SnGaMn in #107, +1.5% biaxial strain in the (001) plane by DFT-PBEsol → net moment 0.00 μB per atom
15R-zinc sulfide, +2.4% uniaxial strain along [11-20] by Stillinger-Weber (force field) → volume 19.9 Å³ per atom [experiment: unstrained ZnS (15-layer polytype, R3m): volume 19.85 Å³/atom (diffraction)]
NiAs-type CuSn by DFT-PBEsol → bulk modulus 92 GPa
TiTaCN in #187 by DFT-PBEsol → density of states within about 0.2 eV of the Fermi level 0.699 states/eV per atom, spin polarisation near the Fermi level -0.64 %, shear modulus (Hill average) 119.4 GPa, Young's modulus (Hill average) 313.9 GPa, elastic constant C11 524.4 GPa, elastic constant C12 174.8 GPa
Ru₂TiZrN₄ in #47 by DFT-r2SCAN → energy of formation -0.69 eV per atom
Sn2PbSiO8 in Cmmm by DFT-r2SCAN → lowest optical phonon at the zone centre (negative if imaginary) 94.99 cm⁻¹, mean lattice thermal conductivity at 300 K 15.27 W/(m K), mean lattice thermal conductivity at 300 K with a single isotope of each element 15.50 W/(m K)
InZnAu₂Ba in #22 by vdW-DF3-opt1 → calculated band gap 0.00 eV
kesterite Cu2ZnSnSe4 in I-4, -3% uniaxial strain along [001], other dimensions held by r2SCAN+D3(BJ) → energy relative to the unstrained cell 5.878 meV/atom, uniaxial stress, positive in tension -2.805 GPa
aluminum monoxycarbide (Al₂CO) in #122 by DFT-PBEsol → hole mass (harmonic mean over directions) 1.260 m_e, shear modulus (Hill average) 77.99 GPa, Young's modulus (Hill average) 201.2 GPa, elastic constant C11 196.8 GPa, elastic constant C12 148.4 GPa
AlTi₅ in #65 by DFT-r2SCAN → volume 16.8 Å³ per atom
ZnAgMg in #74 by DFT-r2SCAN → electron-phonon coupling constant λ 0.320, electrons' mean free path at 300 K 16.91 nm
zinc telluride (ZnTe) in #216, at 4 GPa by DFT (LDA) → calculated smallest direct gap 1.399 eV [experiment: ZnTe (F-43m) at ambient pressure: band gap 2.26 eV]
AlInSb₂ in #160, +1.6% uniaxial strain along [11-20] by DFT (LDA) → calculated smallest direct gap 0.357 eV
InTi₂C MAX phase, +1.2% biaxial strain in the (10-10) plane by DFT (LDA) → density of states within about 0.2 eV of the Fermi level 0.322 states/eV per atom
ScNaF4 in P4/mmm by DFT-r2SCAN → energy of formation -3.82 eV per atom
GaInNAs in #26 by DFT-HSE06 → calculated smallest direct gap 0.405 eV
trititanium aluminide (Ti₃Al) in #139, on the lattice of Ti3In by DFT (LDA) → calculated band gap 0.00 eV [experiment: unstrained Ti3Al (P63/mmc): band gap 0 eV (metallic, no gap)]
In₄SbPBi₂ in #82 by DFT (LDA) → energy of formation -0.06 eV per atom
HgBaNaSb in #216 by PET-OMAD-S (machine-learned potential) → volume 31.1 Å³ per atom
CoGe in Pnma, -3% biaxial strain in the (010) plane by DFT-r2SCAN (remark: without LO-TO splitting) → top optical phonon 311 cm⁻¹
MoWSi2C4 in P3m1 by AM05 → volume 11.3 Å³ per atom
EuC2 in I4/mmm, +2% biaxial strain in the (001) plane by DFT-PBEsol (remark: without LO-TO splitting) → top optical phonon 1742 cm⁻¹ [experiment: unstrained EuC2 (C2/c): highest zone-centre phonon 1837 cm⁻¹ (powder, Raman)]
VPd3 in Pm-3m, +2.25% uniaxial strain along [111] by DFT-PBEsol (remark: not the ground state; without LO-TO splitting) → top optical phonon 230 cm⁻¹
Ge₂SeTe in #160 by DFT (LDA) → elastic constant C44 11.87 GPa, Poisson's ratio (Hill average) 0.308
delafossite CuYO₂ in #166 by DFT-r2SCAN → highest zone-centre vibration of the computed cell 679.5 cm⁻¹
LiAg2Al3Te6 in P31m by WC → energy of formation -0.34 eV per atom
Ba₄PC in #10 by MACE-MPA-0 (machine-learned potential) (remark: without LO-TO splitting) → top optical phonon 281 cm⁻¹
nitrogen (N) in #15, at 6 GPa by HSE06+D3(BJ) → lowest optical phonon at the zone centre (negative if imaginary) 107.2 cm⁻¹
MnIn in P4/mmm by AM05 → net moment 1.47 μB per atom
L12 Ni₃Cr in #221 by DFT-r2SCAN → volume 11.0 Å³ per atom
BaMnO2 in Cmcm, on the lattice of BaCuO2 by DFT-HSE06 → density of states within about 0.2 eV of the Fermi level 0.141 states/eV per atom, spin polarisation near the Fermi level -17.88 %, largest spin moment on one atom 3.517 μB
lithium hexahydridoplatinate(IV) (Li₂PtH₆) in #225, +2.4% biaxial strain in the (001) plane by optB88-vdW → volume 8.6 Å³ per atom